Calculated properties

Compound; Space group; System; Theory; Remark; Maximum zone-center phonon frequency (no LO-TO splitting) [cm-1]; experimental value
Ta₃V₃GaGe (tantalum vanadium gallium germanide); R3; -; PET-MAD-S 1.6 (machine-learned potential); without LO-TO splitting; 293; -
4H diamond (carbon); -; -; GFN1-xTB (tight binding); without LO-TO splitting; 1325; C (diamond, Fd-3m): highest zone-centre phonon = 1332.3 cm⁻¹ (Raman)
Sr₂MnSnO₆ (strontium manganese tin oxide); I4/m; -; SevenNet-0 (machine-learned potential); without LO-TO splitting; 637; -
TiGe (titanium germanide); Fm3̄m; -; MACE-MPA-0 (machine-learned potential); without LO-TO splitting; 255; -
alpha-germanium telluride; -; -2.4% biaxial strain in the (0001) plane, other dimensions held; DFT-LDA; without LO-TO splitting; 139; unstrained GeTe (rhombohedral, R3m): highest zone-centre phonon = 123 cm⁻¹ (A1 mode, Raman)
rock salt yttrium nitride; Fm3̄m; -; MACE-MPA-0 (machine-learned potential); without LO-TO splitting; 198; -
intermetallic Fe₄Pt₅Ni₇; P4̄m2; -; EAM (force field); without LO-TO splitting; 274; -
Cu₂GaAlO₄ (copper gallium aluminum oxide); P3̄m1; +1.2% biaxial strain in the (10-10) plane; GGA-PBEsol; without LO-TO splitting; 753; -
MgSc₂C₂ (magnesium scandium carbide); P6̄m2; +0.5% biaxial strain in the (0001) plane; MACE-MPA-0 (machine-learned potential); without LO-TO splitting; 550; -
intermetallic Co₅Pd₂; C2/m; -; EAM (force field); without LO-TO splitting; 281; -
CsGaCuAs₂ (cesium gallium copper arsenide); P4̄m2; -; PET-OMAD-S (machine-learned potential); without LO-TO splitting; 238; -
SnC5Si2; P3m1; -; GFN1-xTB (tight binding); without LO-TO splitting; 1037; -
hcp Ag; P63/mmc; -; GGA-PBE; without LO-TO splitting; 154; -
Al4As3P; P-43m; -; DFT-LDA; without LO-TO splitting; 403; -
Mo₃TaCN; Cm; -; PET-OMat-S (machine-learned potential); without LO-TO splitting; 644; -
intermetallic YbPd₂Pb₂; I4/mmm; -; r2SCAN meta-GGA; without LO-TO splitting; 164; -
Al₂Ga₃NSb₄; Imm2; -; PET-OMAD-S (machine-learned potential); without LO-TO splitting; 373; -
MgCd₂Zn₂S₅ (magnesium cadmium zinc sulfide); R3m; at 4 GPa; GGA-PBE; without LO-TO splitting; 402; -
ZrTaC₂ (zirconium tantalum carbide); P4/mmm; -; PET-OMAD-S (machine-learned potential); without LO-TO splitting; 636; -
PtPdSi2; P21/m; -; r2SCAN meta-GGA; without LO-TO splitting; 396; -
tetragonal tungsten disilicide; -; -1% uniaxial strain along [001]; PET-OMat-S (machine-learned potential); without LO-TO splitting; 446; WSi2 (I4/mmm): highest zone-centre phonon = 450 cm⁻¹ (film, Raman scattering)
WSSe; -; two-dimensional (2D) nanosheet, +2% biaxial strain in its plane; GGA-PBE; without LO-TO splitting; 402; -
GaSrGeH; P3m1; -; GGA-PBE; without LO-TO splitting; 1096; -
MgZnSi4O10; Amm2; -; SevenNet-0 (machine-learned potential); without LO-TO splitting; 884; -
B₂CS; P3m1; -; DFT-LDA; "doubtful: it relaxed to a cell whose proportions differ from the given one's by over 8%; without LO-TO splitting"; 1027; -
InGaS₂ (indium gallium sulfide); R3m; -; PBE+D3(BJ); without LO-TO splitting; 323; -
Ge5Si; P3m1; +1% biaxial strain in the (0001) plane; GGA-PBEsol; without LO-TO splitting; 386; -
CdZnSe2; P3m1; +0.5% biaxial strain in the (0001) plane; GGA-PBEsol; without LO-TO splitting; 210; -
C15 V₂Ta; -; -; GGA-PBEsol; without LO-TO splitting; 372; -
intermetallic TaMo₃; Pm3̄m; -; GGA-PBE; without LO-TO splitting; 214; -
BaNCSCl; P2₁/m; -; GGA-PBE; without LO-TO splitting; 2077; -
ZnNiCo₄S₈ (zinc nickel cobalt sulfide); F4̄3m; -; PET-OMat-S (machine-learned potential); without LO-TO splitting; 397; -